DFT results

According to rVV10, HfTi2S5Se (P3m1, no. 156) has a volume of 21.2 Å³ per atom.
At the PET-OMAD-S (machine-learned potential) level, Li2HfZn3 (P4/mmm, no. 123) shows a volume of 15.0 Å³ per atom.
According to PET-OMAD-S (machine-learned potential), Ta2Ti2CN (P3m1, no. 156) has a volume of 12.9 Å³ per atom.
According to r2SCAN meta-GGA, Mg2ZnCdSe4 (Cm, no. 8) (under biaxial strain of +3% in the (010) plane) has a volume of 26.9 Å³ per atom.
According to SevenNet-0+D3(BJ) (machine-learned potential), BaNiF6 (R-3m, no. 166) has a volume of 13.8 Å³ per atom.
At the DFT (PBEsol) level, Ga5Al2As4Sb3 (R3m, no. 160) (under biaxial strain of -1.5% in the (10-10) plane) shows a volume of 24.8 Å³ per atom.
According to DFT (PBEsol), Ni2AuCd (P4/mmm) (+1% uniaxial strain along [100]) has a volume of 14.0 Å³ per atom.
According to r2SCAN-L, HfSc3Ga4Sb4 (I4mm) has a volume of 22.0 Å³ per atom.
According to DFT (PBEsol), MgCd2Zn2O5 (Imm2, no. 44) has a volume of 13.4 Å³ per atom.
According to PET-OMAD-S (machine-learned potential), RuSn2 (I4/mcm) has a volume of 19.2 Å³ per atom. In experiments on RuSn2 (I4/mcm), the volume is 19.37 Å³/atom (diffraction).
At the HISS level, SrPtO3 (Imma, no. 74) (under biaxial strain of +1% in the (100) plane) shows a volume of 12.2 Å³ per atom.
According to DFT-LDA, cubic perovskite BaRuO3 (Pm-3m, no. 221) has a volume of 12.2 Å³ per atom. When BaRuO3 (R-3m) is measured, the volume is 13.78 Å³/atom (diffraction).